First-principles data

| Compound | Space group | Theory | Average volume per atom [Å³ per atom] | expt. |
|---|---|---|---|---|
| orthorhombic Au₃Ba₂Ge | No. 25 | r²SCAN | 28 | - |
| Cs3CuCl4 | Pmn21 | r2SCAN+rVV10 | 40 | - |
| rhombohedral HgTeTl₂ | No. 166 | r2SCAN+rVV10 | 32 | - |
| trigonal F₆Mn₂Ra | No. 162 | r2SCAN+U | 17 | - |
| rhombohedral I₆InNa₂Tl | No. 146 | r2SCAN+rVV10 | 39 | - |
| C22H12Cl2 | P21/c | r2SCAN+rVV10 | 10 | volume 10.48 Å³/atom (110 K, diffraction) |
| SrAgAuZn | R3m | r²SCAN | 24 | - |
| tetragonal Hf₃MnRu₄ | No. 123 | r²SCAN | 16 | - |
| monoclinic Ba₂Cl₆Mg | No. 14 | r2SCAN+rVV10 | 27 | - |
| Ca2ScCrO6 | P21/c | r2SCAN+U | 11 | - |
| tetragonal Al₂TaZn | No. 139 | r²SCAN | 16 | - |
| orthorhombic AlB₈Ni₉ | No. 63 | r²SCAN | 8 | - |
| FrCuO2 | Cmcm | r²SCAN | 23 | - |
| Y2Au2In | P4/mbm | r²SCAN | 23 | - |
| triclinic F₆Rb₃Ti | No. 2 | r2SCAN+U | 19 | - |
| monoclinic Li₂MnSiO₄ (lithium manganese silicate) | No. 7 | r2SCAN+U | 11 | Li2MnSiO4 (Pmn21): volume 10.52 Å³/atom (295 K, diffraction) |
| Ti5Pt6Al | Cmmm | r²SCAN | 15 | - |
| K3Fe2Cl8 | P-1 | r2SCAN+U+rVV10 | 28 | - |
| monoclinic In₃Se₄ | No. 12 | r2SCAN+rVV10 | 26 | - |
| SrSiP2 | I-42d | r²SCAN | 23 | - |
| tetragonal Au₄Mg₅Pt | No. 123 | r²SCAN | 17 | - |
| Ca7Ni4Ge13 | P4/m | r²SCAN | 19 | - |
| orthorhombic Co₁₀LaZr | No. 47 | r²SCAN | 14 | - |
| cubic LiPdRhSi | No. 216 | r²SCAN | 12 | - |
| triclinic As₆CCa₁₀O₂₇ | No. 1 | r²SCAN | 13 | - |
| CaAgZnSn2 | I-4m2 | r²SCAN | 24 | - |
| trigonal ZnO (zinc oxide) | No. 156 | r²SCAN | 12 | ZnO (P63mc): volume 11.80 Å³/atom (diffraction) |
| KVBr2F4 | C2/m | r2SCAN+rVV10 | 20 | - |
| monoclinic Fe₃NaO₁₂P₃ | No. 15 | r2SCAN+U | 11 | volume 11.54 Å³/atom (diffraction) |
| tetragonal ordered Ti₂Ga₀.₅Al₂.₅ | No. 83 | r²SCAN | 16 | - |
| tetragonal AgMo₂O₈Pu | No. 82 | r²SCAN | 13 | - |
| trigonal CaEu₂Te₃ | No. 164 | r2SCAN+rVV10 | 34 | - |